First-principles data

TiPdSi2 [P21/m]; DFT (PBEsol) (remark: doubtful: it includes the strain energy of another functional's geometry); ΔE_f -0.55 eV/atom
KLaTi₂O₆ [I-42m, no. 121]; SevenNet-l3i5 (machine-learned potential); V/N 12.2 Å³/atom
tungsten telluride, free-standing 2D crystal; DFT-LDA; VBM depth below vacuum 4.79 eV
PtCu2 [P-3m1], (11-20) surface, 6.7 Å film; LDA (VWN) (remark: doubtful: it includes the strain energy of another functional's geometry); surface energy per unit area 2.25 J m-2
Ca₃CTe [Pm-3m, no. 221]; optB88-vdW; calculated HOMO-LUMO gap 0.000 eV
zirconium ruthenium phosphide(001) surface [Pnma, no. 62], 14.6 Å film; DFT (PBEsol); WF 3.50 eV
In4Ga4S3Se5 [Pm]; PBE+D3(BJ); cell parameter a 6.649 Å; unit-cell edge length b 3.833 Å; length of lattice vector c 16.23 Å; density 4.934 g cm⁻³; nearest-neighbor distance averaged over all atoms 2.483 Å; ∠(a, c) of the conventional cell 90.32 °
InGaP₂(11-20) surface [P3m1, no. 156], 4.0 Å film; HSE06@PBE; VBM depth below vacuum 6.14 eV
cubic scandium mononitride(001) surface, 11.2 Å film; SevenNet-0 (machine-learned potential); surface energy per unit area 1.13 J m-2
GaAlNP [R3m], Mg substituting for Ga, 25% Mg; r2SCAN meta-GGA; cell parameter a 3.409 Å; length of lattice vector c 17.99 Å; average distance from the impurity site to its closest neighbour 1.963 Å; change in cell volume per atom -0.303 %
Au₂Cu₂In₃Sn [P3m1, no. 156]; DFT (PBEsol); cell parameter a 4.209 Å; length of lattice vector c 10.44 Å
cesium nickel trichloride [P6₃/mmc, no. 194]; HSE06 hybrid DFT (remark: doubtful); calculated maximum gap around the Fermi energy 4.118 eV; vs experiment: optical gap 3.51 eV (powder, diffuse reflectance)